Relaxed structures from a DFT study of ZnO (P63mc) with Sr on 1.39% of the Zn sites (5.9×10²⁰ cm⁻³); periodic array of neutral dopants, at the undoped r2SCAN lattice

They can include metastable forms, forms that only their symmetry keeps from distorting, and reference structures, such as a clean host or a free molecule. Many lattices were held, and may come from another functional.

A doped cell (72 O, 1 Sr and 71 Zn atoms), relaxed in r2SCAN on the undoped crystal's lattice:
144
Lattice="-9.7064 -5.604 0 -9.7064 5.604 0 0 0 -15.6349" pbc="T T T"
Zn -14.56 -0.934 -15.605
Zn -8.089 -0.934 -15.605
O -12.933 -3.735 -13.663
O -9.715 -3.735 -13.663
O -6.479 -3.741 -13.658
O -11.324 -0.924 -13.658
O -4.85 -0.942 -13.663
O -12.947 1.875 -13.663
O -9.702 1.875 -13.663
O -6.462 1.863 -13.658
O -8.092 4.662 -13.663
O -14.56 -0.934 -13.633
O -8.089 -0.934 -13.633
O -1.618 -0.934 -13.328
Zn -8.1 -4.677 -13.032
Zn -12.935 -1.865 -13.025
Zn -9.713 -1.865 -13.025
Zn -6.47 -1.875 -13.025
Zn -14.565 0.938 -13.025
Zn -11.324 0.947 -13.032
Zn -8.083 0.938 -13.025
Zn -4.842 0.927 -13.032
Zn -6.472 3.729 -13.025
Zn -11.324 -4.627 -12.941
Zn -3.273 -1.89 -12.941
Zn -9.669 3.714 -12.941
O -8.092 -4.672 -11.052
O -16.178 -1.866 -11.051
O -12.943 -1.87 -11.051
O -9.705 -1.87 -11.051
O -6.47 -1.866 -11.051
O -14.557 0.934 -11.051
O -11.324 0.937 -11.052
O -8.091 0.934 -11.051
O -4.85 0.932 -11.052
O -11.324 -4.64 -10.977
O -3.262 -1.883 -10.977
O -9.68 3.721 -10.977
Zn -9.691 -3.727 -10.393
Zn -6.47 -3.736 -10.435
Zn -17.779 -0.926 -10.393
Zn -14.56 -0.934 -10.432
Zn -11.324 -0.935 -10.435
Zn -8.089 -0.934 -10.432
Zn -4.869 -0.926 -10.393
Zn -1.618 -0.934 -10.44
Zn -12.942 1.85 -10.393
Zn -9.706 1.85 -10.393
Zn -6.472 1.868 -10.435
Zn -3.251 1.877 -10.393
O -6.472 -3.736 -8.463
O -14.56 -0.934 -8.458
O -11.324 -0.933 -8.463
O -8.089 -0.934 -8.458
O -6.47 1.868 -8.463
O -12.943 -3.732 -8.421
O -9.705 -3.732 -8.421
O -17.791 -0.935 -8.421
O -4.857 -0.935 -8.421
O -1.618 -0.934 -8.443
O -12.945 1.865 -8.421
O -9.704 1.865 -8.421
Zn -8.081 -4.665 -7.821
Zn -12.94 -1.856 -7.824
Zn -9.709 -1.856 -7.824
Zn -6.48 -1.876 -7.824
Zn -3.228 -1.863 -7.809
Zn -14.571 0.93 -7.824
Zn -11.324 0.925 -7.821
Zn -8.077 0.93 -7.824
Zn -4.861 0.939 -7.821
Zn -1.618 0.925 -7.809
Zn -9.714 3.741 -7.809
Zn -6.462 3.728 -7.824
O -8.08 -4.665 -5.853
O -12.939 -1.856 -5.853
O -9.71 -1.856 -5.853
O -6.479 -1.877 -5.853
O -14.571 0.931 -5.853
O -11.324 0.923 -5.853
O -8.077 0.931 -5.853
O -4.862 0.939 -5.853
O -6.463 3.727 -5.853
O -3.227 -1.863 -5.822
O -1.618 0.924 -5.822
O -9.715 3.741 -5.822
Zn -12.954 -3.726 -5.247
Zn -9.694 -3.726 -5.247
Zn -6.47 -3.735 -5.207
Zn -17.78 -0.929 -5.247
Zn -14.56 -0.934 -5.222
Zn -11.324 -0.935 -5.207
Zn -8.089 -0.934 -5.222
Zn -4.868 -0.929 -5.247
Zn -1.618 -0.934 -5.16
Zn -12.945 1.852 -5.247
Zn -9.704 1.852 -5.247
Zn -6.472 1.869 -5.207
O -12.976 -3.714 -3.276
O -9.673 -3.714 -3.276
O -17.759 -0.916 -3.276
O -14.56 -0.934 -3.254
O -8.089 -0.934 -3.254
O -4.889 -0.916 -3.276
O -12.944 1.828 -3.276
O -9.704 1.828 -3.276
O -6.469 -3.735 -3.234
O -11.324 -0.936 -3.234
O -6.473 1.869 -3.234
O -1.618 -0.934 -3.143
Zn -11.324 -4.589 -2.688
Zn -3.305 -1.908 -2.688
Zn -9.637 3.696 -2.688
Zn -8.089 -4.67 -2.612
Zn -16.166 -1.868 -2.614
Zn -12.948 -1.859 -2.614
Zn -9.701 -1.859 -2.614
Zn -6.482 -1.868 -2.614
Zn -14.565 0.924 -2.614
Zn -11.324 0.935 -2.612
Zn -8.083 0.924 -2.614
Zn -4.853 0.934 -2.612
O -11.324 -4.335 -0.755
O -3.525 -2.035 -0.755
O -9.417 3.569 -0.755
O -8.123 -4.69 -0.625
O -16.107 -1.901 -0.641
O -6.541 -1.901 -0.641
O -12.949 -1.79 -0.641
O -9.7 -1.79 -0.641
O -14.623 0.889 -0.641
O -8.025 0.889 -0.641
O -4.819 0.914 -0.625
O -11.324 0.973 -0.625
Zn -6.496 -3.75 -0.007
Zn -12.967 -3.641 -0.012
Zn -9.681 -3.641 -0.012
Zn -17.7 -0.959 -0.012
Zn -4.948 -0.959 -0.012
Zn -11.324 -0.905 -0.007
Sr -1.618 -0.934 -0.043
Zn -13.011 1.798 -0.012
Zn -9.637 1.798 -0.012
Zn -6.446 1.854 -0.007
